Simulation summary

Po2As2Se [C2/m, monoclinic]
functional: r²SCAN+D3(BJ)
volume: 27.7 Å³ per atom

MgAg2GeSe4 [C2, monoclinic]
functional: HSE06
mean electron effective mass: 0.15 electron masses

mercury zinc sulfide (HgZnS2), (100) film, about 10 Å thick (on the ordered crystal's own axes), with Te for the outermost S
functional: r²SCAN
electron affinity: 3.99 eV

titanium tungsten oxide (TiWO5) [Cm, monoclinic], (010) surface plane, 5.7 Å film
functional: r²SCAN
electron affinity: 5.26 eV

titanium vanadium sulfide (TiVS3) [P21/m, monoclinic], (010) surface plane, 9.7 Å film
functional: WC
remark: doubtful: it includes the strain energy of another functional's geometry
surface energy: 1.02 J/m²

Sr2Ni4GeSi [P-3m1, trigonal], (10-10) surface plane, 7.0 Å film
functional: HSE06
density of states within about 0.2 eV of the Fermi level: 0.404 states/eV per atom

La3Rh2CuIn3 [P31m], neutral In-on-La antisite, 27-atom cell, from the pure elements
functional: PBEsol
formation energy: 1.55 eV

Au-Al compound AuAl [Pnma, orthorhombic], Fe_Au defect, 12.5% Fe
functional: PBEsol
remark: doubtful
net spin moment of the cell: 1.168 μB

Nb-Mo compound NbMo, (110) film, about 9 Å thick, with Ti for the outermost Nb
functional: BEEF-vdW
work function: 4.45 eV

Ti-Fe-Al compound Ti4Fe5Al [P4/mmm, tetragonal]
functional: HSE06
density of states within about 0.2 eV of the Fermi level: 0.202 states/eV per atom

Bi3Sb5P6Se2 [Cm, monoclinic]
functional: HSE06
remark: doubtful: it relaxed to a cell whose proportions differ from the given one's by over 8%
density of states within about 0.4 eV of the Fermi level: 0.235 states/eV per atom
energy of mixing from Bi4P3Se and Sb4P3Se in the Pm structure: -9.183 meV/atom

Ba-Pd-Sn compound BaPd2Sn2 [P4/nmm, tetragonal], (100) surface plane, 9.5 Å film
functional: HISS+SOC
work function: 3.79 eV

barium gallium tin hydride (BaGaSnH) [P3m1, trigonal], (11-20) surface plane, 6.8 Å film
functional: HISS+SOC
ionization potential: 4.01 eV

Sc4AgZn [P4/mmm], Cd substituting for Zn, 1 in 4
functional: r²SCAN
lattice constant a: 3.306 Å
lattice constant c: 11.91 Å
mean distance from the doped site to its 8 nearest neighbours: 2.968 Å
change in volume per atom: 1.382 %

Sc4As3Se [Pm-3m, cubic]
functional: PBEsol
volume: 19.7 Å³ per atom

wurtz-stannite Cu2HgSiSe4, Sn_Si defect, 1 in 4
functional: WC
remark: doubtful: it includes the strain energy of another functional's geometry
substitution energy: 0.32 eV

Hg2Zn2Se3Te [R3m, rhombohedral], Sb_Te defect, 1 in 4
functional: HSE06
calculated gap between filled and empty levels: 0.000 eV

Mo5Se9Te [Cm, monoclinic]
functional: HSE06+D3(BJ)
calculated band gap: 1.35 eV
experiment: MoSe1.8Te0.2 (alloy, P63/mmc): optical gap = 1.49 eV (1 layer, photoluminescence peak)

SrCaMgAsSb [Cmc21], (100) surface, 9.0 Å film
functional: PBEsol
electron affinity: 3.06 eV

Mn-Fe-Co-Ni compound MnFe4CoNi2 [P2/m, monoclinic]
functional: PBEsol+DMFT
largest lasting moment of a d shell in the paramagnet: 1.675 μB
largest instantaneous moment of a d shell: 2.414 μB

magnesium scandium gold silicide (MgScAu2Si2) [P-6m2, hexagonal], (11-20) surface plane, 4.2 Å film
functional: TM
work function: 4.30 eV

La-Rh-Cu-Zn compound LaRhCuZn [R3m, rhombohedral], (11-20) surface plane, 6.4 Å film
functional: PBEsol
surface energy: 1.27 J/m²

Ba6HfO8 [Fm-3m], neutral O interstitial, 30-atom cell, from the pure elements
functional: PBEsol
formation energy: -0.46 eV

magnesium ruthenium iridium germanide (MgRuIrGe) [F-43m, cubic], (110) surface plane, 8.5 Å film
functional: MS1
density of states within about 0.2 eV of the Fermi level: 0.656 states/eV per atom